Simulation summary

## Al2GeSe (I-42d), +3% isotropic strain within the (001) plane
PBEsol results
remark: doubtful
direction-averaged optical dielectric constant: 11.37
n_avg (long-wavelength limit, mean over directions): 3.372

## La2NiZn (Amm2)
MS0 results
DOS within ~0.2 eV of EF: 0.898 states/eV per atom
average band velocity magnitude at EF: 2.497 10⁵ m/s

## ScInGaN3 (P3m1), under 3 GPa
r2SCAN results
remark: without LO-TO splitting
ω_max(Γ): 648 1/cm

## ZrRh2 (P63/mmc)
LDA results
formation energy from the elements: -0.7 eV atom⁻¹

## PdSnSeS2 (C2/m)
rVV10 results
electron band mass: 0.31 mₑ

## Pb3CdTe4 (P4/mmm)
r2SCAN results
V/N: 33 Å³/atom

## In2Al4P3Sb3 (P3m1), -1% biaxial strain in the (11-20) plane
HSE06 results
calculated minimum vertical band gap: 0.293 eV
energy relative to the unstrained structure: 2.284 meV/atom
mean in-plane normal stress in the tension-positive convention: -1.380 GPa

## ScNb2Si (P4/mmm)
BEEF-vdW results
formation energy from the elements: -0.3 eV atom⁻¹

## TaW2MoN4 (Amm2)
HSE06 results
calculated electronic band gap: 0.0 eV

## Ga2Se3 (I41md), -1.2% biaxial strain in the (001) plane
r2SCAN results
lowest zone-center optical phonon frequency (negative if imaginary): 50.54 1/cm
direction-averaged optical dielectric constant: 5.536
n_avg (long-wavelength limit, mean over directions): 2.353
ne − no: -0.058
measured: unstrained Ga2Se3 (F-43m): refractive index 2.7 (Wemple-DiDomenico fit to the index from reflectance below the gap); unstrained Ga2Se3 (phase not stated): electronic permittivity 8.9

## Na3Cu2AuC6 (C2/m)
r2SCAN results
formation energy from the elements: 0.2 eV atom⁻¹

## ScZr2AgCu2Al3 (Amm2)
PBEsol results
formation energy from the elements: -0.4 eV atom⁻¹

## ScPdSn (P63mc)
WC results
remark: doubtful: it includes the strain energy of another functional's geometry
formation energy from the elements: -0.9 eV atom⁻¹

## Sc3Sb2Se (Immm), uniaxially strained by -1.2% along [100]
r2SCAN+SOC results
V/N: 24 Å³/atom

## Ta3S2 (I4/mmm)
HSE06+D3(BJ) results
remark: doubtful: this method may have relaxed the cell to another structure than the given one; without LO-TO splitting
ω_max(Γ): 342 1/cm

## HfZr2PbO8 (I-42m)
AM05 results
V/N: 12 Å³/atom